| Crystal | Symmetry | Case | experiment | Method | Remark | Result |
|---|---|---|---|---|---|---|
| Ga2AlInAsBi3 | Cm | in the unit cell of Ga2AlInAsSb3 | - | DFT-PBEsol | - | mean nearest-neighbour distance 2.569 angstrom; average nearest-neighbor distance at the 4-coordinate Bi site 2.702 angstrom |
| 2H-copper aluminum oxide | P63/mmc | -2% biaxial strain parallel to (0001) | - | DFT-HSE06 | - | calculated band gap Eg 3.54 eV |
| TaW7 | P2/m | -2.25% [001] uniaxial strain, lateral dimensions fixed | - | GFN1-xTB (tight binding) | - | strain energy Es 14.67 meV/atom; tension-positive uniaxial stress -13.51 GPa |
| Hf3ZrN4 | Cmmm | - | - | r²SCAN+D3(BJ)-ATM | - | V/N 11.6 Å³/atom |
| HfTiI8 | P2 | uniaxial [010] strain of +1% | - | PBE0 | - | calculated band gap Eg 2.55 eV |
| Sr2Y2CP2 | P-6m2 | uniaxial [1-100] strain of -1.5% | - | DFT-r2SCAN | - | density of states N(E) averaged over approximately EF ± 0.2 eV 0.133 states/eV per atom |
| Sr2GaSbO6 | Fm-3m | - | - | DFT-r2SCAN | - | V/N 12.3 Å³/atom |
| rhombohedral barium titanate | R3m | +1.2% biaxial strain parallel to (0001) | - | DFT-PBE | - | out-of-plane strain normal to (0001) -0.297 % |
| cooperite (platinum(II) sulfide) | - | +2% biaxial strain parallel to (001) | unstrained PtS (P42/mmc): volume 18.36 Å³/atom (diffraction) | optB88-vdW | - | V/N 19.7 Å³/atom |
| low-cristobalite aluminum phosphate | - | - | AlPO4 (phase not stated): formation enthalpy -1733.8 kJ/mol (single crystal, 298 K) | DFT-PBE | - | formation energy from the elements -2.67 eV per atom |
| MnCuCd2 | P4/mmm | +1.2% biaxial strain parallel to (001) | - | MACE-MPA-0 (machine-learned potential) | - | strain energy Es 0.826 meV/atom; avg. in-plane stress (+ = tension) 0.637 GPa |
| HfWO4 | Pmn21 | +2.4% biaxial strain in the (001) plane | - | WC | - | V/N 12.0 Å³/atom |
| Mo2Te3S | - | sheet, +4.8% biaxial strain in its plane | - | DFT (LDA) | doubtful | ionization energy 4.95 eV |
| W2MoReS8 | Pmm2 | - | - | optB86b-vdW | - | density of states N(E) averaged over approximately EF ± 0.4 eV 0.232 states/eV per atom |
| VPtTe4 | P2/m | under 8 GPa | - | DFT-PBEsol | - | magnetic moment per atom 0.26 μ_B/atom |
| Pb2BiTaO6 | Amm2 | -1.5% biaxial strain parallel to (100) | - | PET-OMat-S (machine-learned potential) | - | V/N 17.5 Å³/atom |
| PdFe2 | C2/m | - | - | DFT-PBEsol | not the ground state | calculated band gap Eg 0.00 eV |
| Fe2CoPd | P4/mmm | - | - | DFT-PBEsol | - | lattice parameter along the a axis 3.683 angstrom; unit cell dimension c 3.564 angstrom; mass density 9.515 g/cm3; mean nearest-neighbour distance 2.563 angstrom |
| NbSiC2 | R3m | - | - | DFT-PBEsol | - | formation energy from the elements 0.12 eV per atom |
| Mo2SSe3 | - | 2D sheet | - | DFT-PBE | doubtful | ionization energy 5.34 eV |
| ScAl3O6 | R-3 | - | - | MACE-MPA-0+D3(BJ) (machine-learned potential) | - | lowest zone-center optical phonon frequency (negative if imaginary) 217.3 1/cm |
| GaB4N5 | R3m | - | - | DFT-r2SCAN | - | directionally averaged hole effective mass (harmonic mean) 0.883 m₀ |
| fluorite cadmium fluoride | Fm-3m | -3.6% biaxial strain parallel to (001) | unstrained CdF2 (Fm-3m): volume 13.03 Å³/atom (diffraction) | PBEsol+D3(BJ) | - | V/N 12.2 Å³/atom |
| Sr2HfSnO6 | I4/m | - | - | r²SCAN+rVV10 | doubtful | directionally averaged hole effective mass (harmonic mean) 1.926 m₀ |